Task: estimate the GGA-PBE result for MnZnSe2 (space group R3m, No. 160) (remark: not the ground state).
Answer: largest spin moment on one atom 4.221 μB

Task: estimate the HSE06 hybrid DFT result for Ba2CuTeO6 (space group I4/m, No. 87) (cell parameters taken from Sr2CuTeO6).
Answer: largest spin moment on one atom 0.767 μB

Q: What does GGA-PBE give for FeIr3 (space group Pm-3m, No. 221) (remark: not the ground state)?
A: The largest spin moment on one atom is 2.789 μB, the Poisson's ratio (Hill average) is 0.261, the longitudinal speed of sound in a polycrystal is 5.147 km/s, the transverse speed of sound in a polycrystal is 2.925 km/s and the elastic Debye temperature is 401.7 K.

Task: estimate the HSE03 result for FeZn (space group Pm-3m, No. 221).
Answer: largest spin moment on one atom 3.036 μB

Task: estimate the rSCAN result for K6RhCrF12 (space group R-3m).
Answer: largest spin moment on one atom 2.746 μB

Task: estimate the PBE+U result for Ca2FeGe2O7 (space group P-42_1m, No. 113).
Answer: largest spin moment on one atom 3.710 μB

Q: What does DFT-LDA give for CoNiO2 (space group P2/m, No. 10) ((001) in-plane biaxial strain of +2.4%, no out-of-plane cell relaxation)?
A: The largest spin moment on one atom is 2.275 μB, the energy relative to the unstrained cell is 16.03 meV/atom and the mean in-plane stress, positive in tension is 11.80 GPa.

Task: estimate the GGA-PBE result for K4CoSb2 (space group C222_1, No. 20).
Answer: largest spin moment on one atom 2.050 μB

Task: estimate the GGA-PBE result for V7Ru6P8 (space group P6/m, No. 175).
Answer: largest spin moment on one atom 0.930 μB

Task: estimate the DFT-LDA result for CrBr2 (space group P-1, No. 2) (-0.5% (001) biaxial strain).
Answer: largest spin moment on one atom 4.006 μB

Q: What does r2SCAN meta-GGA give for Na2CrF5 (space group C2/c)?
A: The largest spin moment on one atom is 2.870 μB.

Task: estimate the r2SCAN meta-GGA result for Li4Ag2V3F18 (space group C2/m, No. 12).
Answer: largest spin moment on one atom 0.990 μB

Q: What does r2SCAN meta-GGA give for Rb3CoO3 (space group P2_1/c, No. 14)?
A: The largest spin moment on one atom is 2.860 μB.

Q: What does HSE06 hybrid DFT give for Sr2TiRuO6 (space group P4/mmm, No. 123) (at p = 3 GPa)?
A: The largest spin moment on one atom is 1.433 μB.

Q: What does GGA-PBE give for HfNi6Si6 (space group P6/mmm)?
A: The largest spin moment on one atom is 0.000 μB.

Task: estimate the GGA-PBE result for Cs2NaFeF6 (space group Fm-3m, No. 225) (-4.5% (001) biaxial strain).
Answer: largest spin moment on one atom 4.541 μB

Task: estimate the r2SCAN meta-GGA result for Ti2CoCu (space group P4/mmm, No. 123) (remark: doubtful).
Answer: largest spin moment on one atom 1.349 μB

Q: What does GGA-PBE give for Hf4Mn4P7 (space group I4/mmm, No. 139)?
A: The largest spin moment on one atom is 1.070 μB.

Q: What does optB88-vdW give for MnZnO2 (space group Pmc2_1, No. 26) (-2% (001) biaxial strain)?
A: The largest spin moment on one atom is 4.510 μB, the energy relative to the unstrained cell is 4.833 meV/atom and the mean in-plane stress, positive in tension is -3.101 GPa.

Q: What does GGA-PBE give for NiO (space group R-3m, No. 166)?
A: The largest spin moment on one atom is 1.363 μB.
Experiment gives it an ordered moment of 1.94 μB (for Ni, 2 K, neutron powder diffraction).

Q: What does GGA-PBE give for Ca2Mn3Ni9As7 (space group P-6, No. 174)?
A: The largest spin moment on one atom is 3.170 μB.

Task: estimate the r2SCAN meta-GGA result for Ca2ReCrO6 (space group Fm-3m, No. 225).
Answer: largest spin moment on one atom 2.590 μB

Task: estimate the GGA-PBEsol result for CaMnN2 (space group P6_3/mmc, No. 194) (spins antiparallel between neighbouring (0001) planes).
Answer: largest spin moment on one atom 2.597 μB

Task: estimate the r2SCAN meta-GGA result for Tl2NiAsO4 (space group P2_1, No. 4).
Answer: largest spin moment on one atom 1.020 μB